DFT results

Q: What does r2SCAN give for NaC₉H₇O₇ in P1̄ (ε_[001] = -0.5%, uniaxial) (remark: doubtful: two programs disagree under PBEsol)?
A: The a is 7.084 Å, the b-axis lattice constant is 7.083 Å and the distance from O to its farthest first-shell neighbor is 1.475 Å.
In the lab, NaC9H7O7 (P-1) shows a = 7.053, b = 7.124, c = 10.566 Å (single crystal, 296 K, single-crystal X-ray diffraction, on the paper's own axes).

Q: What does PBEsol give for perovskite KZnF3 in Pm-3m?
A: The a is 4.058 Å, the ρ is 4.012 g/cm³, the mean NN distance is 2.197 Å, the shortest K–neighbor distance in the first coordination shell is 2.870 Å and the distance from K to its farthest first-shell neighbor is 2.870 Å.
In experiments on KZnF3 (Pm-3m), a = 4.055 Å and the density is 4.02 g/cm³ (perovskite).

Task: estimate the r2SCAN result for AuNiS2 in C2/c.
Answer: a 14.33 Å, b-axis lattice constant 3.449 Å, cell length c 5.846 Å, ρ 7.740 g/cm³, mean NN distance 2.259 Å and angle between the a and c axes of the conventional cell 108.3 deg

Task: estimate the r2SCAN result for GaHfTi₃Zr₃ in P3m1.
Answer: a 6.124 Å, cell length c 9.764 Å, ρ 6.970 g/cm³ and mean NN distance 2.921 Å